DFT results

[PBEsol] AlCu2Ni (R-3m), +2.25% strain along [0001], no Poisson relaxation: nearest-neighbor distance averaged over all atoms = 2.539 Å, shortest Cu–neighbor distance in the first coordination shell = 2.516 Å, longest Cu bond length in the first coordination shell = 2.610 Å
[PBEsol] SnSi2Ge3 (P3m1): mean atomic volume = 24 A^3/atom
[SevenNet-l3i5 (machine-learned potential)] CuGaAl (Fmmm), +1.5% biaxial strain in the (001) plane (remark: doubtful: it relaxed to a cell whose proportions differ from the given one's by over 8%): E_strained − E_unstrained = 2.184 meV/atom, ⟨σ_∥⟩ (tension positive) = 1.463 GPa
[PBEsol] CdO8W2Zn (P2), under biaxial strain of -2% in the (001) plane: a = 4.741 Å, lattice constant b = 5.726 Å, cell length c = 5.094 Å, density = 8.089 g/cm³, nearest-neighbor distance averaged over all atoms = 1.892 Å, shortest O–neighbor distance in the first coordination shell = 1.796 Å
[PW91] CsLi3S2 (P-3m1), under biaxial strain of +1% in the (0001) plane: mean atomic volume = 34 A^3/atom
[PBE] YMn6Sn4Ge2 (P6/mmm): mean density of states in a window of roughly ±0.4 eV centred on E_F = 0.560 states/eV per atom, spin polarisation of the electronic states near the Fermi level = -11.74 %, maximum site-projected spin moment = 2.158 μB [lab value: ordered moment = 2.19 μB (hexagonal, Ge on 2c, single crystal, for Mn, 1.5 K, single-crystal neutron diffraction)]
[vdW-DF-cx] CrGe3La (P6_3/mmc): total magnetic moment per atom = 0.3 μB/atom [lab value: saturation moment per atom = 0.24 μB (hexagonal, magnetization)]
[PET-MAD-S 1.6 (machine-learned potential)] W3Ag (P2/m): mean atomic volume = 16 A^3/atom
[PBEsol] Co5Mn2Pt (P4/mmm) (remark: doubtful): cell length c = 13.77 Å
[PBE] bridgmanite (MgO3Si) (Pnma) (remark: doubtful: it includes the strain energy of another functional's geometry): total-energy difference E − E_C2/m = -32.18 meV/atom
[PBE] GeSiN2O (Cm), -2% uniaxial strain along [100]: E_strained − E_unstrained = 3.224 meV/atom, stress along the uniaxial loading direction (positive for tension) = -3.593 GPa
[MACE-MPA-0 (machine-learned potential)] LuBiAl2O6 (Fm-3m): E_f = -2.7 eV per atom
[PBE] AlSc2N3 (C2/m), C2/m order with 50% unlike pairs: mean atomic volume = 11 A^3/atom
[AM05] Pb2ZrTiO6 (P4mm), +1.6% biaxial strain in the (001) plane, other dimensions held: E_strained − E_unstrained = 5.840 meV/atom, ⟨σ_∥⟩ (tension positive) = 4.552 GPa
[WC] AlNbBi2Cl2 (P2/m): mean density of states in a window of roughly ±0.2 eV centred on E_F = 0.639 states/eV per atom
[AM05] Cr (Im-3m): C44 = 115.3 GPa [lab value: C44 = 99 GPa (bcc, 298 K)]
[LDA] TiC (P-6m2): mean atomic volume = 10 A^3/atom [lab value: TiC (Fm-3m): volume = 10.13 Å³/atom (diffraction)]
[PBE] AlLiS2 (R3m), fixed LiGaS2 cell (remark: doubtful): hole eff. mass (directional harmonic avg.) = 0.928 m₀
[MACE-MPA-0 (machine-learned potential)] GeNi4Si (P-6m2): mean atomic volume = 11 A^3/atom
[MACE-MPA-0 (machine-learned potential)] CdO2Zn (P1), Cm ordered phase, 58% dissimilar pairs: mean atomic volume = 15 A^3/atom
[r²SCAN] C6Nb5 (P6_3/mcm), fixed Nb5N6 cell: mean density of states in a window of roughly ±0.4 eV centred on E_F = 0.342 states/eV per atom
[LDA] AuLiGa (F-43m): E_f = -0.3 eV per atom
[r²SCAN] HfO6Pb2Zr (Pmm2), under biaxial strain of -2% in the (001) plane (remark: doubtful): hole eff. mass (directional harmonic avg.) = 0.558 m₀
[optB88-vdW] NbMoSe2Te2 (P3m1): mean atomic volume = 25 A^3/atom
[PBE] Al2PSb (R3m): hole eff. mass (directional harmonic avg.) = 0.223 m₀
[PBEsol] GeO6SiTi (P2): electron effective mass = 2.84 m₀
[vdW-DF-cx] Ba2LaNbO6 (C2/m), -1.5% uniaxial strain parallel to [001]: E_strained − E_unstrained = 1.843 meV/atom, stress along the uniaxial loading direction (positive for tension) = -2.424 GPa
[SevenNet-0 (machine-learned potential)] Be3CaO4 (Amm2): mean atomic volume = 10 A^3/atom
[PET-OMat-S (machine-learned potential)] B4N3P (Cm) (remark: without LO-TO splitting): highest-frequency Γ mode without LO–TO splitting = 1079 1/cm
[CHGNet 0.3.0+D3(BJ) (machine-learned potential)] AlGa2N3 (P3m1): mean atomic volume = 11 A^3/atom
[PBE+D3(BJ)] Mn3O8V (R-3m), +2.25% uniaxial strain parallel to [11-20]: a = 5.788 Å, cell length c = 13.52 Å, density = 4.306 g/cm³, nearest-neighbor distance averaged over all atoms = 1.914 Å, shortest V–neighbor distance in the first coordination shell = 1.916 Å, longest V bond length in the first coordination shell = 1.943 Å
[SevenNet-l3i5 (machine-learned potential)] HfMoO8Ru2 (P2/m): modulus of rigidity (Hill average) = 65.43 GPa, Young's modulus (Voigt–Reuss–Hill average) = 176.8 GPa